Computed values

| Formula | Space group | Method | Spin moment of Cr [μB] | experiment |
|---|---|---|---|---|
| clinopyroxene LiCrGe2O6 | P21/c | r2SCAN+D4 | 2.36 | ordered moment 2.33 μB (monoclinic pyroxene, low-temperature, powder, for Cr, neutron diffraction) |